At the PET-OMAD-S (machine-learned potential) level, ordered CdS₀.₅Se₀.₅ (space group P3m1, no. 156) ([0001] axis strained uniaxially by +1.5%) (remark: without LO-TO splitting) shows a highest zone-center phonon frequency of 257 cm⁻¹. According to DFT-LDA, B1 ZrN (remark: without LO-TO splitting) has a highest zone-center phonon frequency of 514 cm⁻¹. According to GGA-PBEsol, NbP (space group I41md) (+2.25% biaxial strain in the (001) plane) (remark: without LO-TO splitting) has a highest zone-center phonon frequency of 384 cm⁻¹. Experimentally, unstrained NbP (I41md) has a highest zone-centre phonon of 391 cm⁻¹ (single crystal, Raman at room temperature). According to revPBE, Al3AsSb2 (space group Imm2) (remark: without LO-TO splitting) has a highest zone-center phonon frequency of 331 cm⁻¹. According to GGA-PBE, double perovskite Ba₂LuNbO₆ (remark: without LO-TO splitting) has a highest zone-center phonon frequency of 769 cm⁻¹. At the GGA-PBE level, InScN2 (space group P4/mmm) (remark: without LO-TO splitting) shows a highest zone-center phonon frequency of 492 cm⁻¹. According to r²SCAN+D3(BJ), zinc-blende AlSb (remark: without LO-TO splitting) has a highest zone-center phonon frequency of 320 cm⁻¹. Experiment gives it a highest zone-centre phonon of 319 cm⁻¹ (infrared reststrahlen reflectivity). At the PET-OMat-S (machine-learned potential) level, ordered Hf₀.₂₅Zr₀.₂₅Ti₀.₅Si (space group Pm, no. 6) (remark: without LO-TO splitting) shows a highest zone-center phonon frequency of 414 cm⁻¹.